{"formula": "LaTiGe", "sg": "P4/nmm, No. 129", "xc": "DFT (r2SCAN)", "cell volume per atom [Å³ per atom]": 23.9}
{"formula": "IrTeI", "sg": "P2₁/m, No. 11", "xc": "optB88-vdW", "cell volume per atom [Å³ per atom]": 28.4}
{"formula": "BiCuSCl₂", "sg": "Cmcm, No. 63", "xc": "hybrid DFT (HSE06)", "cell volume per atom [Å³ per atom]": 22.4, "measured": "volume 21.81 Å³/atom (diffraction)"}
{"formula": "HgAl₂S₄", "sg": "I4̄, No. 82", "xc": "r2SCAN+rVV10", "cell volume per atom [Å³ per atom]": 22.3, "measured": "volume 22.07 Å³/atom (diffraction)"}
{"formula": "CaNi₂B₂N", "sg": "I4/mmm, No. 139", "xc": "DFT (r2SCAN)", "cell volume per atom [Å³ per atom]": 10.4}
{"formula": "Cs₄NaBiSe", "sg": "R3m, No. 160", "xc": "hybrid DFT (HSE06)", "cell volume per atom [Å³ per atom]": 56.2}
{"formula": "Li₄WO₅", "sg": "I4/m, No. 87", "xc": "DFT (r2SCAN)", "cell volume per atom [Å³ per atom]": 8.7}
{"formula": "TiNb₄Cu", "sg": "P4/nmm, No. 129", "xc": "DFT (r2SCAN)", "cell volume per atom [Å³ per atom]": 16.8}
{"formula": "LaYRh₆H₂", "sg": "Fm3̄m, No. 225", "xc": "DFT (r2SCAN)", "cell volume per atom [Å³ per atom]": 13.8}
{"formula": "KWO₂N", "sg": "Pmc2₁, No. 26", "xc": "r2SCAN+rVV10", "cell volume per atom [Å³ per atom]": 13.0}
{"formula": "ZnAl₃ZrN₅", "sg": "R3m, No. 160", "xc": "r2SCAN+rVV10", "cell volume per atom [Å³ per atom]": 11.1}
{"formula": "ZnBe₂I₄Cl₂", "sg": "Ibam, No. 72", "xc": "r2SCAN+rVV10", "cell volume per atom [Å³ per atom]": 32.8}
{"formula": "boron disulfide", "sg": "P2₁/c, No. 14", "xc": "DFT (r2SCAN)", "cell volume per atom [Å³ per atom]": 22.1}
{"formula": "In₂Sn₁₇", "sg": "C2, No. 5", "xc": "DFT (r2SCAN)", "cell volume per atom [Å³ per atom]": 36.7}
{"formula": "LuBiMoO₆", "sg": "Pca2₁, No. 29", "xc": "DFT (r2SCAN)", "cell volume per atom [Å³ per atom]": 13.4}
{"formula": "CaBr2", "sg": "Pnma", "xc": "r2SCAN+rVV10", "cell volume per atom [Å³ per atom]": 27.3, "measured": "CaBr2 (Pnnm): volume 32.74 Å³/atom (diffraction)"}
{"formula": "Rb₃Mo₂O₆F₃", "sg": "Cm, No. 8", "xc": "DFT (r2SCAN)", "cell volume per atom [Å³ per atom]": 16.6}
{"formula": "LiY₂Ru₂I₃", "sg": "P2₁/m, No. 11", "xc": "r2SCAN+rVV10", "cell volume per atom [Å³ per atom]": 28.7}
{"formula": "zirconium(I) chloride", "sg": "R3̄m, No. 166", "xc": "r2SCAN+rVV10", "cell volume per atom [Å³ per atom]": 22.6, "measured": "volume 22.37 Å³/atom (diffraction)"}
{"formula": "NbB2", "sg": "R-3m", "xc": "DFT (r2SCAN)", "cell volume per atom [Å³ per atom]": 9.7}
{"formula": "Li₄Hg", "sg": "I4/m, No. 87", "xc": "DFT (r2SCAN)", "cell volume per atom [Å³ per atom]": 17.7}
{"formula": "SrS₄O₁₃", "sg": "P1, No. 1", "xc": "DFT (r2SCAN)", "cell volume per atom [Å³ per atom]": 16.2}
{"formula": "CsHgBr3", "sg": "P3121", "xc": "r2SCAN+rVV10", "cell volume per atom [Å³ per atom]": 35.9, "measured": "CsHgBr3 (P32): volume 37.04 Å³/atom (296 K, diffraction)"}
{"formula": "RbSrBeF₅", "sg": "P3m1, No. 156", "xc": "DFT (r2SCAN)", "cell volume per atom [Å³ per atom]": 14.5}
{"formula": "KSnAs", "sg": "P6₃mc, No. 186", "xc": "r2SCAN+rVV10", "cell volume per atom [Å³ per atom]": 31.4, "measured": "volume 31.13 Å³/atom (diffraction)"}
{"formula": "Tl₃V₅O₁₄", "sg": "P31m, No. 157", "xc": "DFT (PBEsol)", "cell volume per atom [Å³ per atom]": 16.2, "measured": "volume 15.29 Å³/atom (296 K, diffraction)"}
{"formula": "TlMo₂N₄", "sg": "I4̄, No. 82", "xc": "DFT (r2SCAN)", "cell volume per atom [Å³ per atom]": 20.9}
{"formula": "lithium zinc vanadate", "sg": "Cmcm, No. 63", "xc": "DFT (r2SCAN)", "cell volume per atom [Å³ per atom]": 11.2}
{"formula": "LaRh3Be2", "sg": "P6/mmm", "xc": "DFT (r2SCAN)", "cell volume per atom [Å³ per atom]": 14.7}
{"formula": "CaYTc₄", "sg": "F4̄3m, No. 216", "xc": "DFT (PBE)", "cell volume per atom [Å³ per atom]": 18.5}
{"formula": "Lu₅Ir₂", "sg": "C2/c, No. 15", "xc": "DFT (r2SCAN)", "cell volume per atom [Å³ per atom]": 24.1, "measured": "volume 23.72 Å³/atom (diffraction)"}
{"formula": "NaAgMgTe₂", "sg": "P3m1, No. 156", "xc": "r2SCAN+rVV10", "cell volume per atom [Å³ per atom]": 27.8}